formula; symmetry; system; observed; theory; result
CeNi2B2C; I4/mmm; -; band gap = 0 eV (LuNi2B2C type, a metal, no gap); DFT (r2SCAN); calculated E_gap 0.00 eV
carbon in Ga32In4N36; -; -; -; HSE06 configuration-coordinate curves (equal parabolas), with PBE+U band edges corrected to HSE06; hole capture barrier ΔE_b 0.118 eV
ScNi3; R-3m; -; -; DFT (r2SCAN); "largest local moment 0.34 Bohr magnetons; magnetic polarization J 0.15 T; abs(P(E_F)) 45 %; FM stabilisation energy against the most favourable competing order 8 meV per magnetic atom"
UIn3; No. 221; -; volume = 24.35 Å³/atom (diffraction); DFT (r2SCAN); volume per atom 24.8 A^3/atom
Cu: the Cu(100) surface with 2 Cu and 1 Si added, structure 2576bc; -; -; -; our DFT code (PBEsol); energy relative to the starting structure -0.41 eV
diamond (C) containing 10^19 B atoms/cm³ after growth at 1700 °C; -; -; -; VASP (PBEsol); "log₁₀ of the hole density in cm⁻³ 17.73; supersaturation of the dopant -1.09 eV"
BaCuSb; P63/mmc; -; -; DFT (r2SCAN); magnetic moment per atom 0.00 μB/atom
Tl3GaS3; No. 14; -; -; optB86b-vdW; formation energy per atom -0.52 eV per atom
oxygen-bridged dimer H3C–Si–O–Si(NH)–NH2; -; -; -; r²SCAN ΔSCF with a full core hole; "shift in 2p binding energy of the Si atom on the left 1.28 eV; Si 2p core-level shift of the right atom 1.70 eV"
NiZrS2; No. 156; -; -; DFT (r2SCAN); volume per atom 17.0 A^3/atom
KAuS(100) surface; No. 63; -; -; r²SCAN+rVV10; surface energy per unit area 0.33 J/m^2
BaBi2O6; No. 162; -; optical gap = 2.6 eV (diffuse reflectance); hybrid DFT (HSE06); calculated E_gap 2.85 eV
BaAuIn; No. 62; -; -; DFT (r2SCAN); calculated E_gap 0.00 eV
MgCN2; R-3m; -; -; r²SCAN+U, scaled to measurement; Mn²⁺ luminescence energy from r2SCAN+U 1.74 eV
Cd2ZnS3; No. 36; -; -; r²SCAN+rVV10; magnetic moment per atom 0.00 μB/atom
Th2CN; I41/amd; (001) surface; -; DFT (r2SCAN); surface energy per unit area 1.02 J/m^2